formula & symmetry & case & measured & functional & remark & result \\
\hline
stannite copper cadmium germanium selenide & - & +1.2% uniaxial strain along [110] & - & r2SCAN & - & strain energy 0.694 meV/atom; tension-positive uniaxial stress 0.854 GPa \\
HfOY$_3$ & No. 221 & - & - & r2SCAN & - & atomic volume 22.5 Å3/atom \\
Sb2Sc2Se3Te3 & R3m & -1.5% biaxial strain in the (0001) plane & - & rev-vdW-DF2 & - & calculated smallest valence-to-conduction band gap at the same k-point 0.606 eV \\
Hf3Co4Ge4 & Immm & - & - & SevenNet-l3i5 (machine-learned potential) & - & bulk modulus 161 GPa \\
Co$_7$IrTi$_8$ & No. 139 & at 4 GPa & - & r2SCAN & - & atomic volume 13.3 Å3/atom \\
Ce$_2$CuMg$_4$Pt & No. 38 & - & - & r2SCAN & - & density of states within about 0.2 eV of the Fermi energy 1.018 states/eV per atom; spin polarisation near the Fermi level 56.62 %; largest local spin magnetic moment μ$_{spin}$ 0.990 μB \\
NaSbSe$_2$ & No. 166 & - & - & PET-OMat-S (machine-learned potential) & - & elastic stiffness coefficient c$_{44}$ 19.13 GPa; Voigt-Reuss-Hill Poisson ratio ν$_{VRH}$ 0.264; longitudinal sound speed in the polycrystalline material 3.635 km s⁻¹; transverse acoustic velocity v$_T$ in polycrystalline form 2.058 km s⁻¹; Debye temperature from elastic constants 228.7 K \\
KNp$_2$Te$_6$ & No. 71 & +2% biaxial strain in the (001) plane & - & vdW-DF2 & doubtful: the k-mesh, or the interpolation on it, may be too coarse & magnetic moment 0.70 μB/atom \\
zincblende magnesium selenide & - & +2.25% shear strain between [001] and [110] & - & PBEsol+D3 & - & hole effective mass (harmonic mean over directions) 0.536 m_0; strain energy 0.937 meV/atom; shearing stress 0.502 GPa \\
Ag$_2$HgSSe$_3$Sn & No. 8 & - & - & PET-OMAD-S (machine-learned potential) & without LO-TO splitting & highest optical phonon frequency at Γ 305 cm^-1 \\
Pt$_2$S$_8$SnTi & No. 12 & +1.6% uniaxial strain along [001] & - & r2SCAN & - & distance from Pt to its farthest first-shell neighbor 2.410 Å; average strain perpendicular to the loading direction -0.354 % \\
CdCs$_2$Sb$_2$Sr & No. 115 & - & - & r2SCAN & - & hole effective mass (harmonic mean over directions) 0.741 m_0 \\
In$_2$MgSe$_2$Te$_2$ & No. 5 & -2.4% biaxial strain in the (001) plane & - & SevenNet-0 (machine-learned potential) & - & strain energy 6.249 meV/atom; mean biaxial stress (tension positive) -1.244 GPa \\
1T-platinum disulfide & - & +1% biaxial strain in the (10-10) plane & unstrained PtS2 (P-3m1): volume 18.26 Å³/atom (diffraction) & LDA & - & atomic volume 16.8 Å3/atom \\
HfTiW2Si4 & Pmmm & - & - & r2SCAN & - & lattice parameter along the a axis 3.377 Å; cell length b 4.518 Å; c 7.847 Å; crystal density 9.799 g/cm³; mean nearest-neighbour distance 2.567 Å \\
PdRu$_3$Sc$_4$ & No. 141 & - & - & PET-MAD-S 1.6 (machine-learned potential) & - & heat of formation -0.74 eV per atom \\
dibarium trisilicate & No. 4 & +1.5% biaxial strain in the (001) plane & - & HSEsol+SOC & - & calculated smallest valence-to-conduction band gap at the same k-point 6.117 eV \\
AsBiRb$_2$Sn$_2$ & No. 156 & - & - & r2SCAN & - & atomic volume 37.5 Å3/atom \\
C16H11BrO & P1 & - & - & r²SCAN+rVV10 & doubtful & average electron effective mass 5.36 m_0 \\
In5N2Sb3 & Imm2 & +1.6% uniaxial strain along [010], other dimensions held & - & MS1 & - & density of states within about 0.2 eV of the Fermi energy 0.257 states/eV per atom \\
MgRh4Al3 & Cmmm & +1.5% biaxial strain in the (001) plane & - & PET-OMAD-S (machine-learned potential) & - & atomic volume 13.7 Å3/atom \\
Pt3Ge & P63/mmc & on the lattice of Ni3Ge & - & r²SCAN+rVV10 & - & calculated E$_{gap}$ 0.00 eV \\
NbPt6Zn & Cmmm & - & - & r2SCAN & - & density of states within about 0.4 eV of the Fermi energy 0.464 states/eV per atom; configurational energy (P4/mmm ordering taken as zero) 23.84 meV/atom \\
SSb$_2$Se$_2$ & No. 160 & - & SSb2Se2 (alloy, Pnma): band gap 1.25 eV (nanostructure, optical absorption) & sX-LDA & - & calculated smallest valence-to-conduction band gap at the same k-point 0.381 eV; hole effective mass (harmonic mean over directions) 0.335 m_0 \\